Computed values

DFT (r2SCAN) predicts that Na3AuTe2 in #214 (uniaxially strained by +1.2% along [111]) has a volume of 30.5 Å³/atom.

SOGGA11 gives Nb2MoRu in Fm-3m a bulk modulus of 217 GPa.

DFT (r2SCAN) predicts that WCrNi in #74 (+1% biaxial strain parallel to (010)) has a density of states within about 0.2 eV of the Fermi level of 1.107 states/eV per atom, an energy relative to the unstrained cell of 3.077 meV/atom and a mean in-plane stress, positive in tension of 4.009 GPa.

DFT-PBEsol predicts that PuRh3 in Pm-3m (+3.6% biaxial strain in the (111) plane, other dimensions held) has a density of states within about 0.2 eV of the Fermi level of 4.675 states/eV per atom, a mean Fermi velocity of 0.894 10⁵ m/s, an energy relative to the unstrained cell of 58.58 meV/atom and a mean in-plane stress, positive in tension of 15.17 GPa.

rev-vdW-DF2 predicts that Hf2ZrMoSe8 in #12 has a magnetic moment of 0.05 μB/atom.

PET-OMat-S (machine-learned potential) predicts that rammelsbergite (NiAs2) (+2.25% biaxial strain parallel to (001)) has a volume of 16.8 Å³/atom. As measured, unstrained NiAs2 (Pnnm) has a volume of 16.29 Å³/atom (diffraction).

hybrid DFT (HSE06) gives BaZnSb2 in #129 (+2.4% biaxial strain parallel to (001)) an energy relative to the unstrained cell of 9.929 meV/atom and a mean in-plane stress, positive in tension of 2.066 GPa.

SevenNet-l3i5 (machine-learned potential) gives Hf3PN in #63 a bulk modulus of 159 GPa.

MACE-MPA-0 (machine-learned potential) gives ordered W0.5Mo0.5N in #166 a formation energy of 0.01 eV/atom.

hybrid DFT (HSE06) gives ordered GaSb0.5P0.5 in #26 (in the unit cell of Ga2AsP) an elastic Debye temperature of 338.3 K.

r2SCAN+rVV10 gives CuO in #64 (+1.5% shear, axes [010] and [100]) a mean distance to the nearest neighbour of 1.962 Å, a shortest distance from O to its first shell of neighbours of 1.962 Å and a longest distance from O to its first shell of neighbours of 1.966 Å.

DFT (LDA) predicts that Ti2Co3NiSiGe3 in P1 has a density of states within about 0.2 eV of the Fermi level of 0.792 states/eV per atom.

GLLB-SC predicts that CdP2 in #33 (3 GPa) has a calculated band gap of 2.40 eV. In experiments on CdP2 (P43212) at ambient pressure, the band gap is 2.02 eV (single crystal, 293 K).

DFT-PBEsol gives Fe4CoAl2 in R-3m (at 4 GPa) a magnetic moment of 1.04 μB/atom.

DFT (LDA) predicts that NbW2S4Se2 in #164 has a density of states within about 0.2 eV of the Fermi level of 0.461 states/eV per atom.

DFT (r2SCAN) gives Sc4GaC2Sb in #187 a bulk modulus of 101 GPa.